Simulation summary

CsInI2 (P-3m1), (10-10) surface, 9.0 Å film by HSE06@PBE => calculated smallest direct gap 3.322 eV
hexagonal ZnSe by GGA-PBEsol => calculated smallest direct gap 1.107 eV [lab value: band gap 2.8 eV (wurtzite, 0 K, direct)]
Ga3PAsSb (Imm2) by HSEsol => calculated smallest direct gap 1.164 eV
Sn2GeSeTe2 (P3m1) by GLLB-SC => calculated smallest direct gap 0.343 eV
AlYO3 (P3m1) by HSE06@PBE => calculated smallest direct gap 5.044 eV
(11-20)-oriented NaBiF4 surface (R-3m), 6.0 Å slab by LDA => calculated smallest direct gap 3.762 eV
Al2CTe (R3m) by HSE => calculated smallest direct gap 1.078 eV
SnSi2Ge3 (I-4m2) by HSE06@PBE => calculated smallest direct gap 0.763 eV
BiSbTe3 (C2/m), 2D slab, thickness 1 layer by HSE06@PBE => calculated smallest direct gap 1.430 eV
(100)-oriented ordered GaP0.5As0.5 surface (Pmn2_1), 7.9 Å slab by PBE+D3(BJ) => calculated smallest direct gap 1.845 eV [lab value: GaP0.5As0.5 (alloy, F-43m): smallest direct gap 2.04 eV (polycrystal, 1e+17 carriers per cm³, 300 K, electroreflectance)]
(11-20)-oriented In3PAs2 surface (P3m1), 6.5 Å slab by LDA => calculated smallest direct gap 0.839 eV [lab value: bulk In3PAs2 (alloy, F-43m): band gap 0.7 eV (0 K, transmission edge and photoluminescence)]
(001)-oriented cotunnite-type BaH2 surface, 15.5 Å slab by HSEsol => calculated smallest direct gap 3.443 eV